| compound | space group | measured | method | result |
|---|---|---|---|---|
| beta-Pt3Nb | - | - | SCAN | ΔH_f -0.81 eV per atom |
| cubic PbCsCl3 | - | a = 5.605 Å (perovskite, high-temperature form, above 47 C) | HSEsol | lattice parameter along the a axis 5.623 Å |
| hexagonal MnCsBr3 | P6_3/mmc | C33 = 39.3 GPa (single crystal, 298 K, ultrasonic phase comparison), C44 = 2.9 GPa (single crystal, 298 K, ultrasonic phase comparison) | r²SCAN+D4 | C33 43.7 GPa; C44 4.0 GPa; C66 10.1 GPa |
| rock-salt EuSe | - | C44 = 22.8 GPa (cubic, 77 K) | rev-vdW-DF2 | C33 132 GPa; C44 22.6 GPa; C66 22.6 GPa |
| monoclinic Ba6SbB3S12 | P2_1/c | - | LDA | lattice parameter along the a axis 12.616 Å; cell length b 20.666 Å; c 8.158 Å; beta 101.36 degrees |
| cubic NbKO3 | - | NbKO3 (P4mm): volume = 12.98 Å³/atom (diffraction) | revTPSS | average volume per atom 12.9 A^3/atom |
| cubic PdSc | Pm-3m | a = 3.283 Å (CsCl type) | HSE06 | lattice parameter along the a axis 3.301 Å |
| cubic GdAs | Fm-3m | volume = 25.08 Å³/atom (diffraction) | BEEF-vdW | average volume per atom 26.2 A^3/atom |
| MnP-type NiSi | Pnma | bulk modulus = 165 GPa (powder, 300 K, synchrotron X-ray diffraction in a diamond anvil cell) | RPBE | bulk modulus B_0 157 GPa |
| monoclinic GaTlSe2 | - | volume = 28.00 Å³/atom (diffraction) | GGA-PBEsol | average volume per atom 27.5 A^3/atom |
| orthorhombic Nb2K4S11 | Pca2_1 | - | B3LYP | ΔH_f -1.08 eV per atom |
| CaCu5-type LaNi5 | P6/mmm | formation enthalpy = -157.8 kJ/mol (298 K, direct reaction calorimetry) | revPBE+D3 | ΔH_f -0.24 eV per atom |
| PbF2 | Fm-3m | electronic permittivity = 2.9 (fluorite, approximate value) | r²SCAN0 | electronic part of the relative permittivity (ε_el) 2.96 |
| CrPdO2 delafossite | - | - | LDA | ΔH_f -1.57 eV per atom |
| orthorhombic ScPrO3 | - | ScPrO3 (Pnma): static permittivity = 29 (film, along b, microwave microscopy) | GGA-PBE | ε_s 27.6 |
| orthorhombic CsPbBr3 | Pnma | - | HSE06 | ΔH_f -1.43 eV per atom |